Calculated properties

Q: What does rigid-ion Morse (force field) give for SrBaZr2O6 [No. 121]?
A: The volume is 15 Å³ per atom.

Q: What does SevenNet-l3i5 (machine-learned potential) give for CuInO2 (copper indium oxide) [No. 160]?
A: The volume is 14 Å³ per atom.
In experiments on CuInO2 (R-3m), the volume is 13.60 Å³/atom (diffraction).

Task: estimate the Stillinger-Weber (force field) result for Hg3S2Se [I-4m2].
Answer: volume 26 Å³ per atom

Q: What does GFN1-xTB (tight binding) give for Ga6P5As [P3m1]?
A: The volume is 23 Å³ per atom.

Q: What does DFT (PBE) give for CdMn2ZnSe4 [Pm] (-1.5% biaxial strain in the (100) plane)?
A: The volume is 25 Å³ per atom.

Task: estimate the MACE-MPA-0 (machine-learned potential) result for MgInAlO4 [No. 160] (under biaxial strain of +0.8% in the (0001) plane).
Answer: volume 12 Å³ per atom

Task: estimate the DFT (PBE) result for Li7TaO6 [No. 146] (under biaxial strain of +1% in the (0001) plane).
Answer: volume 10 Å³ per atom

Q: What does EAM (force field) give for Fe3Co2Ni [No. 123] (+1% uniaxial strain parallel to [001])?
A: The volume is 11 Å³ per atom.

Task: estimate the DFT-LDA result for WSSe [No. 187].
Answer: volume 18 Å³ per atom

Q: What does DFT (PBEsol) give for InBSi [No. 194]?
A: The volume is 17 Å³ per atom.

Task: estimate the PET-OMAD-S (machine-learned potential) result for defect chalcopyrite zinc indium selenide (under biaxial strain of -1% in the (001) plane).
Answer: volume 26 Å³ per atom
In experiments on unstrained ZnIn2Se4 (I-4), the volume is 26.60 Å³/atom (diffraction).

Q: What does DFT (PBE) give for Pb3ZrNb2O9 [No. 6]?
A: The volume is 14 Å³ per atom.